Simulation summary

r2SCAN meta-GGA run on ordered In0.25Ga0.25Al0.5Sb0.5As0.5 [Cm, monoclinic], under uniaxial strain of +2.4% in the [010] direction finished: volume = 27.5 A^3/atom
rVV10 run on SiF4 (tetrafluorosilane) [I-43m, cubic], at a pressure of 4 GPa finished: volume = 12.6 A^3/atom [expt.: SiF4 (I-43m) at ambient pressure: volume 15.83 Å³/atom (diffraction)]